Calculated properties

Compound  Space group  System  Method  Mn²⁺ emission energy [eV]
La₇Mg₅Hf₃TaO₂₄  #1  ion: Mn2+  a hybrid's calculation of manganese's light (HSE06 ΔSCF on r2SCAN+U's structure, scaled to measurement)  2.06
MgZnGaBr₇  #9  -  a hybrid's calculation of manganese's light (HSE06 ΔSCF on r2SCAN+U's structure, scaled to measurement)  1.97
ilmenite magnesium metastannate  -  -  a hybrid's calculation of manganese's light (HSE06 ΔSCF on r2SCAN+U's structure, scaled to measurement)  1.96
Li₂SrBr₄  #2  ion: Mn2+, site: Sr  a hybrid's calculation of manganese's light (HSE06 ΔSCF on r2SCAN+U's structure, scaled to measurement)  2.14
Mg4ZnO5  C2/c  -  a hybrid's calculation of manganese's light (HSE06 ΔSCF on r2SCAN+U's structure, scaled to measurement)  1.65
Mg₂ZnO₃  #71  ion: Mn2+, site: Mg  a hybrid's calculation of manganese's light (HSE06 ΔSCF on r2SCAN+U's structure, scaled to measurement)  1.71
kotoite-type trimagnesium diborate  -  ion: Mn2+  a hybrid's calculation of manganese's light (HSE06 ΔSCF on r2SCAN+U's structure, scaled to measurement)  1.81
Li2CaZrF8  I-4m2  -  a hybrid's calculation of manganese's light (HSE06 ΔSCF on r2SCAN+U's structure, scaled to measurement)  2.18
BaCaCdGa₂GeO₈  #7  -  a hybrid's calculation of manganese's light (HSE06 ΔSCF on r2SCAN+U's structure, scaled to measurement)  2.23
MgBe₂F₆  #5  -  a hybrid's calculation of manganese's light (HSE06 ΔSCF on r2SCAN+U's structure, scaled to measurement)  2.46
CaBe(PO4)(OH)  P21/c  -  a hybrid's calculation of manganese's light (HSE06 ΔSCF on r2SCAN+U's structure, scaled to measurement)  2.14